Simulation summary

Within DFT (PBE), ordered Sn₀.₂₅Ge₀.₅Si₀.₂₅O₂ (P2) (remark: without LO-TO splitting) is found to have a highest Γ-point phonon frequency of 774 1/cm. BaTiO₃ (BTO) (Amm2) (-1.2% biaxial strain parallel to (001)) was studied in DFT (PBEsol) (remark: without LO-TO splitting), where its highest Γ-point phonon frequency equals 532 1/cm. Experiment gives unstrained BaTiO3 (Amm2) a highest zone-centre phonon of 532 cm⁻¹ (Raman scattering). Within PET-MAD-S 1.6 (machine-learned potential), gamma-copper(I) bromide (+1% biaxial strain parallel to (111)) (remark: without LO-TO splitting) is found to have a highest Γ-point phonon frequency of 134 1/cm. Experiment gives unstrained CuBr (F-43m) a highest zone-centre phonon of 135 cm⁻¹ (77 K, inelastic neutron scattering). Within MACE-MPA-0 (machine-learned potential), ordered In₀.₅Al₀.₅Sb (P4̄m2) (-1.5% biaxial strain parallel to (001)) (remark: without LO-TO splitting) is found to have a highest Γ-point phonon frequency of 287 1/cm. Within DFT (PBE), chalcopyrite MgSiN2 (I-42d) (remark: without LO-TO splitting) is found to have a highest Γ-point phonon frequency of 850 1/cm. Measurements on MgSiN2 (wurtzite-derived orthorhombic, Pna21) find a highest zone-centre phonon of 1026 cm⁻¹ (powder, Raman). ordered Ge₀.₅Sn₀.₅TiO₃ (Fm3̄m) was studied in SevenNet-l3i5 (machine-learned potential) (remark: without LO-TO splitting), where its highest Γ-point phonon frequency equals 854 1/cm. Within MACE-MPA-0+D3(BJ) (machine-learned potential), ZnAl6SiN8 (Pm) (remark: without LO-TO splitting) is found to have a highest Γ-point phonon frequency of 928 1/cm. Ca2OI2 (Cmmm) was studied in MACE-MPA-0+D3(BJ) (machine-learned potential) (remark: without LO-TO splitting), where its highest Γ-point phonon frequency equals 355 1/cm. Within DFT-LDA, InGaNAs (P3m1) (remark: without LO-TO splitting) is found to have a highest Γ-point phonon frequency of 486 1/cm. Within SevenNet-0+D3(BJ) (machine-learned potential), Sr₂HfSnO₆ (strontium hafnium tin oxide) (I4/m) (remark: without LO-TO splitting) is found to have a highest Γ-point phonon frequency of 770 1/cm. AlB₂N₂P (Cm) was studied in rVV10 (remark: without LO-TO splitting), where its highest Γ-point phonon frequency equals 1156 1/cm. NiSi (nickel monosilicide) (Pmmn) (+1.2% biaxial strain parallel to (100)) was studied in PET-MAD-S 1.6 (machine-learned potential) (remark: without LO-TO splitting), where its highest Γ-point phonon frequency equals 406 1/cm. Experimentally, NiSi (Pnma) has a highest zone-centre phonon of 398 cm⁻¹ (film, Raman scattering at room temperature).